## ScInN2 (Cm)
DFT-r2SCAN results
effective mass of electrons: 0.53 m₀

## NiPtF6 (R-3), +1.5% biaxial strain in the (0001) plane
DFT (LDA) results
maximum local spin moment: 1.537 Bohr magnetons
strain energy per atom: 0.685 meV per atom
average in-plane stress (σ_xx + σ_yy)/2 (tensile > 0): 0.872 GPa

## Ba2AlTaO6 (Fm-3m), started as R-3
MACE-MPA-0 (machine-learned potential) results
polycrystalline Poisson's ratio ν (Hill average): 0.256
longitudinal sound speed in the polycrystalline material: 6.214 km s⁻¹
S-wave velocity of the polycrystalline material: 3.560 km s⁻¹
Debye temperature (elastic): 500.3 K

## TiCaB4C4 (#83), under biaxial strain of -3% in the (001) plane, other dimensions fixed
DFT (LDA) results
density of states N(E) averaged over approximately E_F ± 0.2 eV: 0.136 states/eV per atom

## Si2N2O (Cmc21), -1% uniaxial strain along [001]
DFT-PBEsol results
remark: without LO-TO splitting
highest-frequency Γ mode without LO–TO splitting: 1059 1/cm

## tolbachite (CuCl2) (C2/m)
PBE+D3(BJ) results
formation enthalpy: -0.6 eV/atom
experiment: formation enthalpy -223.4 kJ/mol (298 K)

## TaPbO3 (#221)
DFT-PBEsol results
remark: without LO-TO splitting
highest-frequency Γ mode without LO–TO splitting: 554 1/cm

## MoHfO5 (#31), -1.2% axial strain in the [010] direction
DFT-PBE results
effective mass of electrons: 1.05 m₀

## cuprite Cu2O
DFT-PBEsol results
cell volume per atom: 13 Å3/atom
experiment: volume 12.96 Å³/atom (diffraction)

## Chevrel phase Mo6LuS8, biaxial ε_∥ = -1.2%, (0001) plane
DFT (LDA) results
strain energy per atom: 2.604 meV per atom
average in-plane stress (σ_xx + σ_yy)/2 (tensile > 0): -1.981 GPa

## Al3Ga2N2As3 (#8)
PET-OMat-S (machine-learned potential) results
cell volume per atom: 18 Å3/atom

## B2 AlCo, biaxial ε_∥ = +0.5%, (110) plane
PET-MAD-S 1.6 (machine-learned potential) results
lowest optical-branch frequency at the BZ center (negative for an imaginary mode): 344.4 1/cm

## MgCd3 (P-6m2)
SCAN results
remark: doubtful
mean Fermi speed: 10.46 10⁵ m/s

## AlFeBi2O6 (#123), 12 GPa
LAK results
remark: doubtful: the run may have ended in a false, metastable or unconverged electronic or spin state
magnetization M: 0.3 μ_B/atom

## GeSi2O6 (#5), uniaxially strained by +2.4% along [001], zero transverse strain
PET-OMAD-S (machine-learned potential) results
strain energy per atom: 2.215 meV per atom
applied uniaxial stress (σ > 0 for tension): 2.207 GPa

## MnCoPd2 (Pmmm), -0.5% uniaxial strain along [001]
AM05 results
magnetization M: 1.5 μ_B/atom